Simulation summary

Within r2SCAN+rVV10, monoclinic CdZnAs4 (P21/c) is found to have an E_f of -0.13 eV/atom.

monoclinic HfTi3N5 (C2/m) was studied in r2SCAN meta-GGA, where its E_f equals -1.79 eV/atom.

Ti6Be2BC6 (R-3m) was studied in DFT (PBEsol), where its B_0 equals 243 GPa.

Within Eliashberg theory (on r2SCAN's linear response, with PBEsol's spin-orbit correction), NiAs-type PtSb (P63/mmc) (spin-orbit: if heavy) is found to have an isotropic Eliashberg T_c of 2.0 K, a T_c (anisotropic Eliashberg, r2SCAN, any SOC correction included) of 2.5 K, a total EPC strength of 0.68, an Allen-Dynes logarithmic average frequency ω_ln (r2SCAN, any SOC correction included) of 8.1 meV, a γ (r2SCAN, with SOC correction if any) of 3.68 mJ/(mol K²) and a clean-limit λ_L (r2SCAN, SOC-corrected where applicable) of 42 nm. In the lab, it shows a superconducting temperature of 2.1 K (B8_1).

Within r2SCAN meta-GGA, cubic TiMnFeSi (F-43m) is found to have an elastic shear modulus of 122 GPa and a modulus of elasticity of 313 GPa.

Within r2SCAN meta-GGA, cubic Ba2HfZrO6 (Fm-3m) is found to have a calculated density of 7.22 g/cm³, a formation energy with respect to competing phases of 0 meV/atom and a cohesive energy of 6.94 eV/atom.

Within r2SCAN+U, La4Ni2ZrTiO12 (P-1) is found to have a calculated VBM–CBM gap of 2.26 eV.

Ba3SrHf4O12 (Im-3m) was studied in r2SCAN meta-GGA, where its mean atomic volume equals 14.4 Å³ per atom.

tetragonal YVO4 (I41/amd) was studied in HSE06 hybrid DFT, where its calculated minimum direct band gap equals 4.49 eV. As measured, it has a band gap of 3.78 eV (optical absorption).

cubic Rb4Ga4Ge19 (100) (P-43n) was studied in r2SCAN meta-GGA (remark: may be polar), where its surface energy per unit area equals 0.81 J/m².

orthorhombic Be2Si5N8 (Pmn21) was studied in r2SCAN meta-GGA, where its elastic shear modulus equals 155 GPa and its modulus of elasticity equals 375 GPa.

Within r2SCAN+U, KV3Si2O9 (P63/mmc) is found to have a calculated density of 3.43 g/cm³ and a formation energy with respect to competing phases of -17 meV/atom.